Computed values

| formula | symmetry | case | functional | remark | calculated energy gap [eV] | experiment |
|---|---|---|---|---|---|---|
| tetragonal Fe₄Ni₅Ge₃ | #119 | - | r2SCAN | - | 0.00 | - |
| trigonal TlAgCdSe₂ | #156 | - | r2SCAN+rVV10 | - | 0.57 | - |
| M'-LuTaO₄ | - | - | HSE06 | - | 5.79 | - |
| UB12 | Fm-3m | - | PBE | - | 0.00 | band gap 0 eV (a metal, no gap) |
| tetragonal Tl₂CdZrSe₄ | #121 | - | HSE06 | - | 1.73 | - |
| monoclinic PdSeS | #4 | - | evGW0 | - | 1.07 | PdSeS (PdS2 type): band gap 0.65 eV |
| rhombohedral Ba₂NiFeO₆ | #166 | - | PBE+U | - | 0.68 | - |
| hexagonal Ti₃PtB₄ | #187 | - | PBE | - | 0.00 | - |
| tetragonal Ca₄Ni₃Ge₁₂ | #99 | - | r2SCAN | - | 0.00 | - |
| tetragonal Sc₂Au₂InBi | #122 | - | PBE | - | 0.09 | - |
| trigonal CsLi₃Hg₂S₄ | #156 | - | G0W0 with spin-orbit coupling | - | 2.07 | - |
| rhombohedral KNbO₃ | #160 | - | r2SCANh | - | 3.58 | - |
| PrMg2PdSn | I4/mmm | - | r2SCAN | 4f levels left out | 0.00 | - |
| orthorhombic BaCaTiO₄ | #63 | - | HSE06 | - | 5.37 | - |
| BaAgGe3 | I4mm | - | r2SCAN | - | 0.00 | - |
| tetragonal AgMn₂FeSe₄ | #121 | - | HSE06 | - | 1.62 | - |
| rhombohedral Bi₂HgF₈ | #166 | - | HSE06 | - | 4.89 | - |
| orthorhombic SrPa₂O₆ | #65 | - | DD-r2SCANH with spin-orbit coupling | - | 4.32 | - |
| tetragonal HfTiRh₂Sb₂ | #122 | - | HSE06 | - | 1.47 | - |
| trigonal NaTi₆H₂Cl₁₄ | #164 | - | r2SCAN+rVV10 | - | 0.00 | - |
| orthorhombic Y₂NCl₃ | #72 | - | DD-r2SCANH with spin-orbit coupling | - | 5.93 | - |
| Cs2AgBiBr6 | Fm-3m | - | HSE06 | - | 2.14 | band gap 1.95 eV (double perovskite) |
| orthorhombic FeHfO₃ | #62 | - | r2SCAN+U | - | 2.18 | - |
| cubic SF₄ | #217 | - | r2SCAN+D4 | - | 4.94 | - |
| orthorhombic Na₅InS₄ | #59 | - | r2SCAN | - | 2.87 | - |
| orthorhombic TlGeBr₃ | #62 | - | HSE06 | - | 1.53 | - |
| trigonal Zn₂Al₂S₅ | #156 | - | r2SCAN+rVV10 | - | 0.28 | - |
| tetragonal RbSb₂O₅F | #109 | - | HSE06 | - | 3.34 | - |
| orthorhombic YSc₂Ir | #62 | - | r2SCAN | - | 0.00 | - |
| LaAsSe | P21/m | - | r2SCAN+rVV10 | - | 0.42 | - |
| monoclinic CuVO₃ | #12 | NSP calculation | r2SCAN | - | 0.37 | - |
| monoclinic Ac₄Te₅S | #11 | - | HSE06 | - | 1.05 | - |